Ta3V5Ru16ZnSi7 in I-4m2 / r2SCAN meta-GGA / net magnetic moment: 0.0 μB/atom
low-cristobalite AlPO₄ in C222₁ / r2SCAN meta-GGA / electronic permittivity by r2SCAN: 2.15; vs lab value: AlPO4 (P3221): electronic permittivity = 2.35 (along c, optical value quoted from Weber's handbook)
In₅Ru₂Mg₃ in P2₁ / r2SCAN meta-GGA / volume: 20 Å³/atom
GaCo₃Zr₃Ge₂ in P6̄2m / r2SCAN meta-GGA / density: 7.78 g/cm³ / energy above competing phases: -15 meV/atom / cohesive energy: 5.30 eV/atom / states at Fermi level: 0.19 per eV per atom
chalcopyrite CuGaSe2 in I-42d, (102) surface / r2SCAN+rVV10 / surface energy: 0.6 J/m2
MnCuP in R-3m / HSE06 hybrid DFT / calculated band gap: 1.3 eV
Sc2GeS5 in P-1 / r2SCAN+rVV10 / volume: 21 Å³/atom
Pt₃Sc₃SiP₂ in P6̄2m / r2SCAN meta-GGA / shear modulus: 70 GPa / Young's modulus: 185 GPa
CoCO3 in R-3c / r2SCAN+U / volume: 9 Å³/atom; vs lab value: volume = 9.39 Å³/atom (diffraction)
PdRu₃ in Cmcm / r2SCAN meta-GGA / net magnetic moment: 0.0 μB/atom
antiperovskite Co₃MgC(1 1 1) in Pm3̄m / r2SCAN meta-GGA / work function: 4.6 eV
MnTi₂Sc in I4/mmm / r2SCAN meta-GGA / volume: 19 Å³/atom
NaMn3CrSe5 in Ama2 / r2SCAN meta-GGA / net magnetic moment: 0.0 μB/atom
BNO₄(1 1 0) in P2₁/c / r2SCAN+rVV10 / surface energy: 0.2 J/m2
Ni₂Bi₂O₅ in C2/m / r2SCAN+U+rVV10 / net magnetic moment: 0.0 μB/atom
MoPtO₅(1 0 2̄) in P2₁/c / r2SCAN meta-GGA / ionization energy: 7.5 eV